DFT results

At the r²SCAN+rVV10 level, Ag6PbBr8 (space group Fm-3m) shows a V/N of 25.5 Å³ per atom.

At the r2SCAN level, orthorhombic RbB₂AsO₆ (space group Pna2₁) shows a V/N of 14.3 Å³ per atom.

According to r²SCAN+rVV10, monoclinic LiCu₄B₁₀C₁₀N₁₀I₅ (space group Pm) has a V/N of 14.7 Å³ per atom.

According to r²SCAN+rVV10, B3AsSe2 (space group P63mc) has a V/N of 15.4 Å³ per atom.

According to r2SCAN, orthorhombic NdMoN₃ (space group Pna2₁) has a V/N of 12.8 Å³ per atom.

At the r2SCAN level, Ag4AsSe4Cl (space group P4/n) shows a V/N of 24.6 Å³ per atom.

At the r2SCAN level, Co2NiB (space group Pnma) shows a V/N of 9.3 Å³ per atom.

At the r²SCAN+U level, monoclinic V₃Si₂O₈ (space group Pc) shows a V/N of 10.1 Å³ per atom.

According to r2SCAN, Ag2AuGe2Si3P6 (space group Cm) has a V/N of 18.9 Å³ per atom.

At the r²SCAN+rVV10 level, orthorhombic Na₂GeICl₃ (space group Imm2) shows a V/N of 27.1 Å³ per atom.

At the r2SCAN level, monoclinic Pm₅Ni₂ (space group C2/c) shows a V/N of 27.0 Å³ per atom.

According to r²SCANh, LuBiS3 (space group Pnma) has a V/N of 24.2 Å³ per atom.

At the optB86b-vdW level, RuPoSe (space group Pca21) shows a V/N of 21.2 Å³ per atom.

At the r2SCAN level, alpha-mercury sulfide shows a V/N of 25.4 Å³ per atom. In experiments on HgS (P3121), the volume is 23.55 Å³/atom (diffraction).

At the PBEsol level, tetragonal Lu₂BC₂ (space group I4/mmm) shows a V/N of 12.9 Å³ per atom.

At the r2SCAN level, PdP (space group P63/mmc) shows a V/N of 15.7 Å³ per atom.